Fe₄Co in R-3m / PBEsol / electronic DOS in a window of about ±0.2 eV centered on the Fermi energy 0.577 states/eV per atom / spin polarization ratio near the Fermi energy 4.33 % / maximum site-projected spin moment 2.588 Bohr magnetons
LaScO₃ in R-3c / r2SCAN / density ρ 5.766 g/cc / mean nearest-neighbor separation 2.149 Å / a 5.774 Å / c 13.88 Å / mean distance d_avg of the 6 nearest atoms from the Sc site 2.096 Å; vs measured: LaScO3 (perovskite, Pnma): density = 5.786 g/cm³ (from unit-cell volume)
WAg in Cmmm / LDA / electronic DOS in a window of about ±0.2 eV centered on the Fermi energy 0.628 states/eV per atom / average vF 5.849 10⁵ m/s
PbSb2O6-type SrSb₂O₆ / MACE-MPA-0 (machine-learned potential) / V/N 15.0 Å3/atom; vs measured: volume = 14.35 Å³/atom (294 K, diffraction)
GaAl₃P₂As₂ in P3m1 / HSE06 / theoretical Eg^dir 2.203 eV
MoTiS₄ in Cmmm / PBEsol / heat of formation -0.89 eV per atom
ScCu₂GaO₄ in P312, under biaxial strain of +1.5% in the (0001) plane / PET-OMAD-S (machine-learned potential) / V/N 12.0 Å3/atom
HgZnS2 in P3m1, +2% biaxial strain in the (11-20) plane / PET-OMat-S (machine-learned potential) / strain energy 5.586 meV atom⁻¹ / ⟨σ∥⟩ (tension positive) 1.901 GPa
Cr₃PtB₂C in Cmcm / PBE / heat of formation -0.10 eV per atom
MoAl in Cmmm, +4.5% uniaxial strain along [100] / PBEsol / lowest optical phonon frequency at Γ (imaginary shown as negative) 116.5 cm^-1
Ga₃AlP₂As₂ in Pmm2 / HSE06@PBE / theoretical VBM–CBM gap 1.87 eV
HfZr₄CN₄ in R3m, biaxially strained by +3% in the (0001) plane, cell otherwise fixed / vdW-DF2 / electronic DOS in a window of about ±0.2 eV centered on the Fermi energy 0.331 states/eV per atom
InGaAl2P4 in P3m1, P3m1 order with 10% unlike pairs / HSE06 (remark: doubtful: it includes the strain energy of another functional's geometry) / relative energy taking the P3m1 atomic ordering with 40% unlike-species pairs as zero -0.116 meV atom⁻¹
T′-La₂PdO₄ / PET-OMat-S (machine-learned potential) / V/N 15.1 Å3/atom; vs measured: volume = 14.82 Å³/atom (diffraction)
Sb₂Te₃ in R-3m, external pressure of 4.5 GPa / PBE+D3(BJ) / bulk modulus B 66 GPa; vs measured: Sb2Te3 (alpha, rhombohedral, R-3m) at ambient pressure: bulk modulus = 36.1 GPa (powder, equation of state from earlier experiments)
Ga₇As₆Sb in I-4m2 / PET-OMat-S (machine-learned potential) (remark: without LO-TO splitting) / highest optical phonon frequency at Γ 261 cm^-1
cubic K₂SiF₆ in Fm-3m, -1.6% [001] uniaxial strain / PBE / lowest optical phonon frequency at Γ (imaginary shown as negative) 35.36 cm^-1 / direction-averaged optical dielectric constant 1.861 / n_avg (long-wavelength limit, mean over directions) 1.364 / extraordinary minus ordinary refractive index -0.002; vs measured: unstrained K2SiF6 (hieratite, cubic, Fm-3m): refractive index = 1.347 (at 589 nm)
CoSi in P6₃/mmc, starting from the NiAs-type structure / PBEsol / electronic DOS in a window of about ±0.2 eV centered on the Fermi energy 0.489 states/eV per atom / average vF 5.429 10⁵ m/s / G_VRH 46.88 GPa / Young's modulus (Voigt–Reuss–Hill average) 130.4 GPa / total-energy difference E − E_P213 279.9 meV atom⁻¹
diamond (C), under biaxial strain of -3% in the (001) plane / GFN1-xTB (tight binding) / average electron effective mass 0.36 m0; vs measured: unstrained C (diamond, Fd-3m): electron mass = 0.386 m_e (single crystal, conductivity, time-resolved cyclotron resonance)
TiNbCo₆ in P4/mmm / MACE-MPA-0 (machine-learned potential) / heat of formation -0.21 eV per atom
ordered W₀.₅Mo₀.₅Te₂ in P-6m2 / LDA (remark: doubtful: it includes the strain energy of another functional's geometry) / heat of formation -0.19 eV per atom
NbMo in Cmmm, biaxially strained by +3% in the (100) plane, cell otherwise fixed / PET-OMat-S (machine-learned potential) / strain energy 42.70 meV atom⁻¹ / ⟨σ∥⟩ (tension positive) 12.62 GPa
Sn₃GeSSe₂Te, nanosheet / PBE (remark: doubtful) / E_vac − E_VBM 4.48 eV
Fe₇Co₄Ni₃ in P4/mmm, -1.5% [001] uniaxial strain / PBEsol / V/N 11.0 Å3/atom
white tin (Sn), -0.8% [110] uniaxial strain / PBE / mean lateral strain ε_lat 0.241 %
ordered SnS₀.₅Se₁.₅ in P-3m1 / r2SCAN+D3(BJ) / theoretical VBM–CBM gap 0.99 eV
Sn₂GeSiO₈ in Cmmm, -1.2% [001] uniaxial strain / PBEsol / maximum distance from Ge to its first-shell neighbors 1.949 Å / mean lateral strain ε_lat 0.397 %
ordered InP₀.₇₅As₀.₂₅ in Cm, under biaxial strain of +1% in the (001) plane / r2SCAN / orientationally averaged effective hole mass (harmonic average) 0.152 m0 / strain energy 1.785 meV atom⁻¹ / ⟨σ∥⟩ (tension positive) 1.086 GPa
MnFe₂ in P-3m1 / PBE / V/N 11.3 Å3/atom
Janus SnSSe in P3m1 / PBE+D3(BJ) (remark: doubtful) / static k value 18.3
Fe₄CoNi₃ in P4mm / PBEsol / net magnetization 1.64 Bohr magnetons per atom
NiRu₂ in Immm / rSCAN / electronic DOS in a window of about ±0.2 eV centered on the Fermi energy 0.930 states/eV per atom / average vF 3.939 10⁵ m/s